First-principles data

GaP (R-3m), +2% biaxial strain in the (11-20) plane, other dimensions held
functional: DFT-PBEsol
remark: doubtful
static dielectric constant κ: 14.5
experimental value: unstrained GaP (cubic, F-43m): static permittivity 11.1

ordered GeS0.5Se0.5 (Pmm2)
functional: DFT (LDA)
remark: without LO-TO splitting
highest phonon wavenumber at q = 0 (without LO–TO splitting): 207 cm^-1

FeNiB2 (Amm2), +1% biaxial strain in the (001) plane
functional: DFT-PBE
near-Fermi-level density of states (DOS, window half-width ≈ 0.2 eV): 0.431 states/eV per atom
⟨vF⟩: 3.159 10⁵ m/s
spin polarisation in the vicinity of the Fermi level: 9.20 %
largest single-site spin moment (m_max): 1.030 μB

Cu4SbAs (P4mm)
functional: DFT-PBE
near-Fermi-level density of states (DOS, window half-width ≈ 0.2 eV): 0.316 states/eV per atom

4H-GeC (P6_3mc), +1% biaxial strain in the (0001) plane
functional: DFT-r2SCAN
remark: without LO-TO splitting
highest phonon wavenumber at q = 0 (without LO–TO splitting): 776 cm^-1

BC8 C
functional: DFT-PBEsol
crystal density: 3.616 g/cc
average distance from each atom to its closest neighbor: 1.455 Å
lattice parameter along the a axis: 4.452 Å
shortest interatomic distance involving C: 1.455 Å
experimental value: C (phase not stated): density 3.52 g/cm³ (denser of two forms listed)

Al4NPAs2 (I-4)
functional: GFN1-xTB (tight binding)
cell volume per atom: 18.6 Å³ per atom

InGaPSb (R3m), -1.5% biaxial strain in the (0001) plane
functional: DFT-PBEsol
strain energy Es: 5.169 meV/atom
average in-plane stress (σxx + σyy)/2 (tensile > 0): -2.044 GPa

S (Cmmm)
functional: BLYP
cell volume per atom: 18.8 Å³ per atom
experimental value: S (Fddd): volume 26.15 Å³/atom (293 K, diffraction)

antiperovskite Ca3SnO
functional: PBEsol+D3(BJ)
theoretical energy band gap: 0.00 eV

Mn3Ni3Ge2 (R-3m)
functional: DFT-PBE
near-Fermi-level density of states (DOS, window half-width ≈ 0.2 eV): 0.915 states/eV per atom
spin polarisation in the vicinity of the Fermi level: 12.45 %
largest single-site spin moment (m_max): 1.857 μB

NbMoN2 (P-6)
functional: DFT-PBEsol
near-Fermi-level density of states (DOS, window half-width ≈ 0.4 eV): 0.529 states/eV per atom

Ba2OS (R-3m), +1% biaxial strain in the (0001) plane
functional: DFT (LDA)
cell volume per atom: 25.3 Å³ per atom

Li4BaMgSi2 (Pmm2), -1.2% biaxial strain in the (100) plane
functional: DFT-r2SCAN
near-Fermi-level density of states (DOS, window half-width ≈ 0.2 eV): 0.110 states/eV per atom
strain energy Es: 1.794 meV/atom
average in-plane stress (σxx + σyy)/2 (tensile > 0): -0.936 GPa

Li2RhScO4 (P-3m1)
functional: WC
effective mass of electrons: 1.01 m_e

Sr2HfPbO6 (Fm-3m), at 3 GPa
functional: DFT-r2SCAN
cell volume per atom: 14.2 Å³ per atom